DFT results

Zr2Nb2CN [P2/m, No. 10], at the lattice parameters of Zr2Mo2CN by HSEsol → computed E_gap 0.00 eV
Sb2S2Se [R-3m], at 1 GPa by rev-vdW-DF2 → computed E_gap 0.19 eV; vs lab value: Sb2S2Se (alloy, Pnma): band gap = 1.42 eV (film, optical transmission)
Th2SiGeSe2 [Immm] by HSE06 → computed E_gap 0.00 eV
VSiSb [P4/nmm], on the lattice of NbSiSb by HSE06 → computed E_gap 0.00 eV
Sc2InAlN4 [R3m, No. 160], (0001) plane strained biaxially by +2.25% by HSE06 → computed E_gap 2.07 eV
hexagonal zirconium(II) oxide [P-62m, No. 189], [0001], [1-100] shear strain component = +1.8% by BEEF-vdW → computed E_gap 0.00 eV
Ba3PdO4 [I4/mmm, No. 139] by evGW0@r2SCAN → computed E_gap 3.34 eV
AgPS [Pnma, No. 62], pressurized to 1.5 GPa by HLE17 → computed E_gap 0.83 eV
Hf2WS3Te3 [P3m1, No. 156] by LDA → computed E_gap 0.00 eV
chromium(VI) fluoride [R-3, No. 148], pressurized to 2 GPa by HSE06 → computed E_gap 3.34 eV
KHClI [Pm, No. 6], pressurized to 8 GPa by LDA → computed E_gap 3.00 eV
ScHOSe [P21/m, No. 11], at the lattice parameters of YHOSe by HSE06 → computed E_gap 2.51 eV